Computed values

| Crystal | Symmetry | Case | Functional | Result | experiment |
|---|---|---|---|---|---|
| SiO2 | No. 20 | - | r²SCAN | a 4.942 Å; unit-cell edge length b 8.844 Å; unit-cell edge length c 8.206 Å; ρ_calc 2.225 g/cm^3; average nearest-neighbor distance ⟨d_NN⟩ 1.607 Å; minimum nearest-neighbour distance for Si 1.602 Å | a = 5.034, b = 8.755, c = 8.212 Å (diffraction, on the paper's own axes), density = 2.26 g/cm³ (α-tridymite) |
| NaPS3 | C2/m | - | HSE06 | calculated band gap 3.00 eV | - |
| fcc Pd | - | - | GGA-PBE | bulk modulus K 168 GPa | bulk modulus = 180.8 GPa (298 K, isothermal) |
| Ge2VSbTe5 | No. 156 | +0.5% [11-20] uniaxial strain | LDA | density of states within about 0.2 eV of the Fermi energy 0.448 states/eV per atom; spin polarization P close to the Fermi level 91.12 %; largest single-site spin moment (m_max) 2.612 Bohr magnetons | - |
| TiNbVN3 | No. 12 | - | GGA-PBE | density of states within about 0.4 eV of the Fermi energy 0.540 states/eV per atom; energy per atom referenced to the Imm2 atomic arrangement -4.147 meV/atom | - |
| ScSbSe3 | No. 160 | - | r²SCAN | hole eff. mass (directional harmonic avg.) 0.386 m_e | - |
| HfNi2Si2 | No. 139 | under biaxial strain of +2% in the (001) plane | PET-OMAD-S (machine-learned potential) | elastic strain energy 5.085 meV/atom; direction-averaged in-plane stress σ_ip (positive for tension) 3.306 GPa | - |
| Ca2BiNbO6 | Amm2 | on the lattice of Sr2BiNbO6 | GGA-PBEsol | Hill shear modulus 14.52 GPa; VRH Young's modulus 37.94 GPa; Poisson's ratio ν_H in the Hill approximation 0.306; polycrystalline longitudinal elastic wave velocity v_l 3.871 km s⁻¹; polycrystalline transverse sound velocity 2.045 km s⁻¹ | - |
| t-ZrO2 | - | under biaxial strain of -1.5% in the (001) plane | HSE06 | calculated band gap 5.81 eV | unstrained ZrO2 (tetragonal, P42/nmc): band gap = 5.8 eV |
| La3Mg | Pm-3m | - | MACE-MPA-0 (machine-learned potential) | polycrystalline longitudinal elastic wave velocity v_l 2.858 km s⁻¹; polycrystalline transverse sound velocity 1.681 km s⁻¹; Debye temperature from elastic constants 171.2 K | - |
| AuIn3 | No. 136 | - | LDA | ΔH_f -0.01 eV/atom | - |
| In3AlN4 | No. 156 | - | GGA-PBE | Debye temperature from elastic constants 419.0 K | - |